Calculated properties

HSE06+D3 run on Sb2OS2 (P-1) finished: formation energy = -0.64 eV/atom
r²SCAN run on AgPrAs2 (Pnma) finished: volume = 22.3 Å³/atom; vs observed: volume 21.57 Å³/atom (diffraction)
HSEsol run on BiAlB2O6 (C2) finished: volume = 13.7 Å³/atom
r²SCAN run on PtMgSr (Pnma) finished: spin polarisation of the current, negative for the minority spin = 0.00 %, lowest plasma frequency of any direction = 3.36 eV, highest plasma frequency of any direction = 4.06 eV, resistivity times mean free path = 24.1 10⁻¹⁶ Ω m², resistivity times mean free path, along the best axis = 19.8 10⁻¹⁶ Ω m², resistivity times mean free path, along the worst axis = 27.8 10⁻¹⁶ Ω m²
r²SCAN run on Hg5O4Br2 (Ibam) finished: volume = 20.0 Å³/atom; vs observed: volume 19.32 Å³/atom (diffraction)
r²SCAN run on CuCsO2 (Cmcm) finished: lattice thermal conductivity along a at 300 K by the Boltzmann equation in r2SCAN = 1.04 W/(m K), lattice thermal conductivity along b at 300 K by the Boltzmann equation in r2SCAN = 1.15 W/(m K), lattice thermal conductivity along c at 300 K by the Boltzmann equation in r2SCAN = 11.67 W/(m K), free path beyond which half of the heat is carried at 300 K by the Boltzmann equation in r2SCAN = 7.8 nm, mean lattice thermal conductivity with one isotope of each element at 300 K by the Boltzmann equation in r2SCAN = 4.71 W/(m K), share of the heat-carrying phonons' scattering that is by four-phonon collisions at 300 K by the Boltzmann equation in r2SCAN = 18.8 %
LDA run on Pd4AuBi (C2/m) finished: shear modulus = 35 GPa, Young's modulus = 100 GPa
r²SCAN+rVV10 run on AlLiAs2O7 (C2) finished: density = 4.18 g/cm³, energy above competing phases = -1 meV/atom, cohesive energy = 4.89 eV/atom; vs observed: AlLiAs2O7 (monoclinic): density 4.146 g/cm³ (calculated from lattice parameters, X-ray)